First-principles data

spinel MgCr₂S₄ was studied in LAK, where its largest spin moment on one atom equals 3.079 μB.
Within DFT-PBE, Fe5B2Si (I4/mcm) is found to have a largest spin moment on one atom of 2.110 μB.
Within DFT (LDA), ordered MnS₀.₅Se₀.₅ (C2/m, #12) is found to have a largest spin moment on one atom of 3.856 μB and a hole mass (harmonic mean over directions) of 0.214 m_e.
Eu₂SrTi₃O₉ (P6₃/mmc, #194) was studied in PBE+U, where its largest spin moment on one atom equals 6.700 μB.
SrTi₂Cr₂O₉ (Pmmn, #59) was studied in DFT (r2SCAN), where its largest spin moment on one atom equals 2.060 μB.
Within DFT-PBE, FeNiO₂ (P3m1, #156) (-2.4% biaxial strain parallel to (0001)) is found to have a largest spin moment on one atom of 3.611 μB and a mean in-plane stress, positive in tension of -3.787 GPa.
ErNi₄Ag (F4̄3m, #216) (-0.5% biaxial strain parallel to (001)) was studied in DFT-PBEsol, where its largest spin moment on one atom equals 2.650 μB and its mean in-plane stress, positive in tension equals -1.170 GPa.
IrCuF₈ (Imm2, #44) was studied in DFT-PBEsol, where its largest spin moment on one atom equals 1.231 μB.
AgPbFeF6 (P-31c) was studied in DFT (r2SCAN), where its largest spin moment on one atom equals 4.280 μB.
NaV₆Cu₂O₁₂ (P3̄, #147) was studied in DFT (r2SCAN), where its largest spin moment on one atom equals 1.640 μB.
Within DFT (r2SCAN), Sr₄VTaO₈ (Cmmm, #65) is found to have a largest spin moment on one atom of 1.740 μB.
BaMnSb₂ (I4/mmm, #139) ([001] axis strained uniaxially by -0.75%) was studied in optB86b-vdW, where its largest spin moment on one atom equals 3.561 μB. In experiments on BaMnSb2 (I4/mmm), the ordered moment is 3.95 μB (for Mn, at 4 K, by neutron diffraction, on a single crystal).